Simulation summary

Crystal, Symmetry, Functional, Volume [Å3/atom], measured
MoHfO4, Cmmm, r²SCAN0, 11.9, -
Rh2Y3Si3, Cmcm, r²SCAN, 19.1, -
Ir3Y, R-3m, r²SCAN, 17.6, -
Ra8Sb4O17, Cm, r²SCAN, 18.3, -
VNa2O3, Pnma, r²SCAN+U, 12.1, -
Mn2RaAs2, I4/mmm, r²SCAN, 24.4, -
NaCaBe2(BO3)2F, Cc, r²SCAN, 10.1, "volume = 10.10 Å³/atom (293 K, diffraction)"
Hg3Te2Br2, I2_13, r²SCAN+rVV10, 31.3, volume = 31.01 Å³/atom (diffraction)
InZr4C3, P6_3/mmc, r²SCAN, 15.8, -
Ni4Sr3Li3N4, Immm, r²SCAN, 16.7, -
TcNi, P4/mmm, r²SCAN, 12.3, -
Fe4Ni3, I4/mmm, r²SCAN, 11.3, -
TaInS2, P-6m2, r²SCAN, 21.0, -
AlGeSe, R-3m, rev-vdW-DF2, 24.6, -
Re2ZnO8, P-3m1, rev-vdW-DF2, 16.3, -
CoZr2Ge2, C2/m, r²SCAN, 16.9, -
GaPdLi2, F-43m, r²SCAN+rVV10, 13.7, -
ordered Rb0.5Li0.5Cl, Cmcm, r²SCAN, 26.8, -
Ni5Fe7, C2/m, r²SCAN, 11.3, -
ScBC, P6_3/mmc, r²SCAN, 8.9, -
MnRhSi, Pnma, r²SCAN, 13.9, -
MnMoP, Pnma, r²SCAN, 12.7, -
SnVO5P, P-1, r²SCAN+U, 12.7, -
Be3BaO4, P-62c, r²SCAN, 10.8, -
K2LiMnH6, Fm-3m, r²SCAN, 11.8, -
W3Ta, Immm, r²SCAN, 16.3, -
tetragonal WBaO4, -, HSE, 17.0, -
AlTi2Zr, Amm2, r²SCAN, 18.2, -
In2AgSbTe2, I-4m2, r²SCAN+rVV10, 33.9, -
CrB-type GaLu, -, r²SCAN, 22.1, -
MnErSi, Pnma, r²SCAN, 18.5, -
CaFe2O4-type Y2SrO4, -, r²SCAN, 14.6, volume = 14.58 Å³/atom (diffraction)